{"formula": "NaGaIn2I6", "sg": "R-3, #148", "xc": "DFT-HSE06", "average volume per atom [Å³ per atom]": 40.3}
{"formula": "gallium telluride", "sg": "R-3m, #166", "xc": "rVV10", "average volume per atom [Å³ per atom]": 31.7, "expt.": "GaTe (C2/m): volume = 29.94 Å³/atom (diffraction)"}
{"formula": "La4Hg3Zn", "sg": "P4/mmm", "case": "at 8 GPa", "xc": "DFT-HSE06", "average volume per atom [Å³ per atom]": 25.8}
{"formula": "V3PtN", "sg": "Pm-3m", "xc": "vdW-DF3-opt2", "average volume per atom [Å³ per atom]": 11.9}
{"formula": "BaAu3Si", "sg": "Pm-3m", "xc": "OFR2", "average volume per atom [Å³ per atom]": 23.8}
{"formula": "Rb2NbSeBr5", "sg": "I4mm, #107", "xc": "DFT-r2SCAN", "average volume per atom [Å³ per atom]": 33.3}
{"formula": "SrCa2Te3", "sg": "P-3m1", "xc": "PET-OMat-S+D3(BJ) (machine-learned potential)", "average volume per atom [Å³ per atom]": 32.8}
{"formula": "Mg2Y2LuIn", "sg": "P-3m1", "case": "+1.5% biaxial strain in the (0001) plane", "xc": "DFT-r2SCAN", "average volume per atom [Å³ per atom]": 27.0}
{"formula": "HfTiN", "sg": "P4/nmm, #129", "xc": "OFR2", "average volume per atom [Å³ per atom]": 13.5}
{"formula": "ordered ZnSn0.5Si0.5Sb0.5P1.5", "sg": "P1, #1", "xc": "DFT-PBEsol", "average volume per atom [Å³ per atom]": 22.3}
{"formula": "LiYS2", "sg": "I4_1/amd, #141", "xc": "mBEEF", "average volume per atom [Å³ per atom]": 20.6}
{"formula": "Li6InSn", "sg": "P-6m2, #187", "xc": "DFT-PBEsol", "average volume per atom [Å³ per atom]": 18.1}
{"formula": "Sb2Se2Te", "sg": "R3m", "case": "-1% uniaxial strain along [0001]", "xc": "DFT (LDA)", "average volume per atom [Å³ per atom]": 27.3, "expt.": "unstrained Sb2Se2Te (R3m): volume = 28.79 Å³/atom (diffraction)"}
{"formula": "ordered Ga2Se1.5S0.5Te", "sg": "Cm, #8", "xc": "DFT (LDA)", "average volume per atom [Å³ per atom]": 26.6}
{"formula": "Mn2CoSn", "sg": "F-43m, #216", "case": "uniaxially strained by -1.2% along [111]", "xc": "DFT-PBEsol", "remark": "doubtful", "average volume per atom [Å³ per atom]": 12.9}
{"formula": "Li2ZnCl2Br2", "sg": "Cmmm, #65", "xc": "DFT-PBEsol", "average volume per atom [Å³ per atom]": 20.3}
{"formula": "Ba2PdGa", "sg": "R3m, #160", "xc": "r2SCAN+rVV10", "average volume per atom [Å³ per atom]": 38.0}
{"formula": "LiRb2N", "sg": "P-4m2", "xc": "rev-vdW-DF2", "average volume per atom [Å³ per atom]": 27.9}
{"formula": "Cs2NaAlF6", "sg": "Fm-3m", "xc": "vdW-DF-cx", "average volume per atom [Å³ per atom]": 15.7, "expt.": "Cs2NaAlF6 (R-3m): volume = 16.46 Å³/atom (diffraction)"}
{"formula": "ordered HfSi0.75Ge0.25", "sg": "Pmm2, #25", "xc": "DFT-HSE06", "average volume per atom [Å³ per atom]": 20.2}
{"formula": "CuAlSnSe4", "sg": "I-4, #82", "case": "biaxial ε∥ = +1%, (001) plane", "xc": "DFT-PBEsol", "average volume per atom [Å³ per atom]": 24.5}
{"formula": "KAgZnS2", "sg": "P2/c, #13", "xc": "DFT-PBEsol", "remark": "doubtful: it relaxed to a cell whose proportions differ from the given one's by over 8%", "average volume per atom [Å³ per atom]": 23.5}
{"formula": "InAl6Sb3As4", "sg": "C2/m, #12", "xc": "PET-MAD-S 1.6 (machine-learned potential)", "average volume per atom [Å³ per atom]": 21.2}
{"formula": "ScAlCl6", "sg": "C2", "xc": "HSE06+D3", "average volume per atom [Å³ per atom]": 25.1}